hexagonal Si1 Sr1 Zn1 (No. 194) by HSE06 (remark: without LO-TO splitting) → highest Γ-point phonon frequency 294 cm-1
Bi2In2S5O (P1), -0.75% biaxial strain in the (010) plane by PBEsol (remark: without LO-TO splitting) → highest Γ-point phonon frequency 465 cm-1
tetragonal Ge1 N2 Na2 (No. 139), +1.5% biaxial strain in the (100) plane by SOGGA (remark: without LO-TO splitting) → highest Γ-point phonon frequency 942 cm-1
t-HfO₂ by PBEsol (remark: without LO-TO splitting) → highest Γ-point phonon frequency 674 cm-1; vs expt.: HfO2 (P21/c): highest zone-centre phonon = 773 cm⁻¹ (Raman scattering)
trigonal Hf1 Mo1 Se3 Te1 (No. 156) by rVV10 (remark: without LO-TO splitting) → highest Γ-point phonon frequency 279 cm-1
hexagonal Ac1 H1 Na1 Sb1 (No. 187), +2% uniaxial strain along [0001], other dimensions held by SevenNet-l3i5+D3(BJ) (machine-learned potential) (remark: without LO-TO splitting) → highest Γ-point phonon frequency 833 cm-1
rhombohedral Ga1 In1 O3 (No. 161), +0.75% biaxial strain in the (0001) plane by PBEsol (remark: without LO-TO splitting) → highest Γ-point phonon frequency 622 cm-1
MgZn2Se2Te (Imm2) by PET-OMat-S (machine-learned potential) (remark: without LO-TO splitting) → highest Γ-point phonon frequency 268 cm-1
trigonal Te (No. 154) by LDA (remark: without LO-TO splitting) → highest Γ-point phonon frequency 168 cm-1; vs expt.: Te (hexagonal (trigonal) tellurium, P3121): highest zone-centre phonon = 141.1 cm⁻¹ (Raman)
cubic Bi1 In1 O2 Y6 (No. 225), +1% uniaxial strain along [110] by PET-OMAD-S (machine-learned potential) (remark: without LO-TO splitting) → highest Γ-point phonon frequency 420 cm-1
monoclinic Ba1 Bi1 Ca1 O6 Ta1 (No. 8) by HSE06 (remark: without LO-TO splitting) → highest Γ-point phonon frequency 776 cm-1
Hf4NiCu (P4/mmm) by HSE06 (remark: without LO-TO splitting) → highest Γ-point phonon frequency 171 cm-1
cubic Co2 Ga1 Ta1 (No. 225), -2.4% biaxial strain in the (001) plane by HSE06 (remark: without LO-TO splitting) → highest Γ-point phonon frequency 256 cm-1
rock-salt TiC, +1% uniaxial strain along [111] by GFN1-xTB (tight binding) (remark: without LO-TO splitting) → highest Γ-point phonon frequency 379 cm-1
tetragonal Ge2 Ti2 V1 Zr1 (No. 115), -0.5% biaxial strain in the (001) plane by r2SCAN (remark: without LO-TO splitting) → highest Γ-point phonon frequency 333 cm-1
tetragonal Ag1 Cd2 Ga1 Te4 (No. 121), +1% biaxial strain in the (001) plane, other dimensions held by r2SCAN (remark: without LO-TO splitting) → highest Γ-point phonon frequency 189 cm-1
trigonal Ba1 O6 Te1 W1 (No. 143) by PET-OMAD-S+D3(BJ) (machine-learned potential) (remark: without LO-TO splitting) → highest Γ-point phonon frequency 838 cm-1
BaSrCu2Ga2 (P-3m1) by MACE-MPA-0 (machine-learned potential) (remark: without LO-TO splitting) → highest Γ-point phonon frequency 154 cm-1
scheelite-type CaWO₄, +0.75% shear strain between [001] and [110] by PBEsol (remark: without LO-TO splitting) → highest Γ-point phonon frequency 906 cm-1; vs expt.: unstrained CaWO4 (scheelite, I41/a): highest zone-centre phonon = 912 cm⁻¹ (single crystal, Raman, Ag mode)
tetragonal Bi1 Br1 Ca3 Cl2 (No. 123) by HSE06 (remark: without LO-TO splitting) → highest Γ-point phonon frequency 253 cm-1
Ca4BiTe2I (I4/mmm) by LDA (remark: without LO-TO splitting) → highest Γ-point phonon frequency 185 cm-1
TaRuAs (F-43m) by PBEsol (remark: without LO-TO splitting) → highest Γ-point phonon frequency 247 cm-1
orthorhombic Ba2 Ca1 S3 (No. 71), on the lattice of Ba2SrS3 by PBEsol (remark: without LO-TO splitting) → highest Γ-point phonon frequency 214 cm-1
hexagonal Ba1 Li1 Sb1 (No. 187) by rev-vdW-DF2 (remark: without LO-TO splitting) → highest Γ-point phonon frequency 340 cm-1
cubic Ba1 Cd2 (No. 227) by PBEsol (remark: without LO-TO splitting) → highest Γ-point phonon frequency 115 cm-1
LuGa4AlP6 (P3m1) by PBEsol (remark: without LO-TO splitting) → highest Γ-point phonon frequency 446 cm-1
tetragonal Ag1 Mg2 Pd1 (No. 123) by PBEsol (remark: without LO-TO splitting) → highest Γ-point phonon frequency 288 cm-1
trigonal Sc4 Se7 Sn1 (No. 164) by vdW-DF2 (remark: without LO-TO splitting) → highest Γ-point phonon frequency 258 cm-1
ZrVI6 (P-31m) by r2SCAN+D3(BJ) (remark: not the ground state; without LO-TO splitting) → highest Γ-point phonon frequency 214 cm-1
orthorhombic N3 Sc2 Y1 (No. 63) by PBEsol (remark: without LO-TO splitting) → highest Γ-point phonon frequency 579 cm-1
orthorhombic ordered V₃Mo₀.₅W₁.₅ (No. 38) by PBEsol (remark: without LO-TO splitting) → highest Γ-point phonon frequency 301 cm-1
orthorhombic Be2 Cd1 S1 Se2 (No. 36) by HSE06 (remark: without LO-TO splitting) → highest Γ-point phonon frequency 534 cm-1